Measurements on NbYO4 (C2/c) find a volume of 12.22 Å³/atom (diffraction). According to r2SCAN+rVV10, NbYO$_4$ (Cmc2$_1$, no. 36) has a volume per atom of 13 A^3/atom.
According to GGA-PBEsol, CuW$_3$ (Pm$\bar{3}$n, no. 223) (using the W$_3$Al cell parameters) has a density of states N(E) averaged over approximately E$_F$ ± 0.2 eV of 0.796 states/eV per atom.
According to HSE06+D3, AsSeCl (P3m1, no. 156) (external pressure of 1 GPa) has a volume per atom of 23 A^3/atom.
At the RS-DDH level, KClF$_6$ (R$\bar{3}$, no. 148) shows a computed minimum direct energy gap of 6.344 eV.
Experiment gives BeS (F-43m) a formation enthalpy of -238 kJ/mol (298 K). At the HSE06 hybrid DFT level, BeS (Fm-3m) (remark: doubtful: it includes the strain energy of another functional's geometry) shows an E$_f$ of -0.6 eV per atom.
At the HSE12s level, CsCl-type FeSi ((110) biaxial strain, ε = +2%) shows an E(ε) − E(0) of 10.65 meV/atom and a mean in-plane stress σ$_∥$ (positive = tensile) of 8.363 GPa.
At the optB88-vdW level, Pb5 S1 Se1 Te3 (R3m, no. 160) shows a computed minimum direct energy gap of 0.592 eV.
At the PBE0 level, MgCa$_2$O$_3$ (P$\bar{3}$m1, no. 164) shows a computed minimum direct energy gap of 6.637 eV.
According to HSE06 hybrid DFT, SnCSi (Imm2) (-1.2% biaxial strain in the (001) plane) has a computed electronic band gap of 0.0 eV.
According to HSE03, CaPdGa2Ge (I4mm) has a lowest ω$_{opt}$(Γ) (< 0 if imaginary) of 102.8 1/cm.
At the GGA-PBEsol level, Al$_2$CuRu (Cm, no. 8) (using the NiCuAl$_2$ cell parameters) shows a mean nearest-neighbour (NN) spacing of 2.475 angstrom and a mean distance d$_{avg}$ of the 13 nearest atoms from the Ru site of 2.653 angstrom.
According to rVV10, InSbS$_3$ (Cmc2$_1$, no. 36) (uniaxial strain ∥ [010]: -1.2%) has an E(ε) − E(0) of 0.464 meV/atom and a stress along the uniaxial loading direction (positive for tension) of -0.510 GPa.
According to r2SCAN meta-GGA, GaVO4 (P2/c) (on the lattice of InVO4) (remark: without LO-TO splitting) has a top zone-centre optical mode of 748 1/cm.
At the WC level, RuPtAgAl (F-43m) shows a volume per atom of 15 A^3/atom.
According to r2SCAN meta-GGA, Ga$_2$In$_2$As$_3$Sb (Amm2, no. 38) (using the In$_2$Ga$_2$P$_3$Sb cell parameters) has a lowest ω$_{opt}$(Γ) (< 0 if imaginary) of 24.97 1/cm.
According to GGA-PBEsol, Ru2CuAl3 (P4/mmm) has an E$_f$ of -0.6 eV per atom.
At the PET-OMAD-S (machine-learned potential) level, Zn$_3$MgSTeSe$_2$ (Pmm2, no. 25) shows a volume per atom of 24 A^3/atom.
At the PET-MAD-S 1.6 (machine-learned potential) level, Al$_4$MgSr (P6/mmm, no. 191) (uniaxial strain ∥ [11$\bar{2}$0]: -2%) shows an E(ε) − E(0) of 2.161 meV/atom and a stress along the uniaxial loading direction (positive for tension) of -1.550 GPa.
According to DFT-LDA, Mn$_3$Ge (Fm$\bar{3}$m, no. 225) (remark: doubtful: it includes the strain energy of another functional's geometry) has an E$_f$ of 0.3 eV per atom.
According to HSE06 hybrid DFT, KSrNb2O6 (P4/mmm) has an E$_f$ of -2.8 eV per atom.
As measured, unstrained Ga2S3 (Cc) has a band gap of 3.2 eV. At the HSE06 hybrid DFT level, monoclinic Ga$_2$S$_3$ (Cc, no. 9) ((001) biaxial strain, ε = +2.4%) shows a computed minimum direct energy gap of 2.923 eV.
At the r2SCAN meta-GGA level, HgCd$_2$STe$_2$ (Imm2, no. 44) shows a conduction-band effective mass of 0.06 m_0.
According to DFT-LDA, NbPd2Al (P4/mmm) has a lowest ω$_{opt}$(Γ) (< 0 if imaginary) of 119.1 1/cm.
At the GGA-PBEsol level, Ag$_2$SeS (Cm, no. 8) shows a volume per atom of 20 A^3/atom.
At the r2SCAN meta-GGA level, MgZnBaTe$_3$ (Cmcm, no. 63) (remark: without LO-TO splitting) shows a top zone-centre optical mode of 289 1/cm.
At the DFT-LDA level, In$_4$NAs$_2$P (P3m1, no. 156) shows an E$_f$ of 0.0 eV per atom.
According to PET-MAD-S 1.6 (machine-learned potential), BiNa$_2$AgBr$_6$ (R3, no. 146) has a C$_{44}$ of 7.41 GPa, a Poisson's ratio (Voigt–Reuss–Hill average) of 0.367, a polycrystalline P-wave velocity of 2.640 km s⁻¹, a polycrystalline shear wave velocity of 1.211 km s⁻¹ and a θ$_D$ from elastic constants of 129.8 K.
At the r2SCAN meta-GGA level, ZnCaPH (R$\bar{3}$m, no. 166) shows a conduction-band effective mass of 0.43 m_0.
According to GGA-PBEsol, Ag2TiF6 (P-31m) (remark: without LO-TO splitting) has a top zone-centre optical mode of 580 1/cm.
According to rVV10, Ca2AsPS6 (R3) (-0.5% biaxial strain in the (0001) plane) has a computed electronic band gap of 2.1 eV.
At the r2SCAN meta-GGA level, Sc$_2$SeS (P6$_3$/mmc, no. 194) shows a lattice constant a of 3.722 angstrom, a unit-cell parameter c of 12.61 angstrom, a crystal density of 4.411 g cm⁻³ and a mean nearest-neighbour (NN) spacing of 2.614 angstrom.
At the SCAN level, Au$_5$Sc (F$\bar{4}$3m, no. 216) shows a density of states N(E) averaged over approximately E$_F$ ± 0.2 eV of 0.512 states/eV per atom.